Simulation summary

In experiments on Ti (P63/mmc) at ambient pressure, the volume is 17.64 Å³/atom (diffraction).
Task: estimate the GFN1-xTB (tight binding) result for omega-Ti (at 3 GPa).
Answer: average volume per atom 18 Å³/atom

Task: estimate the GGA-PBEsol result for LiCa in Pm-3m.
Answer: elastic stiffness constant C44 12.63 GPa, direction-averaged ω_p 5.386 eV, direction-averaged ρλ 10.89 10⁻¹⁶ Ω m², polycrystalline Poisson's ratio ν (Hill average) 0.275, longitudinal sound velocity v_l (polycrystalline) 4.769 km/s and polycrystalline transverse sound velocity 2.656 km/s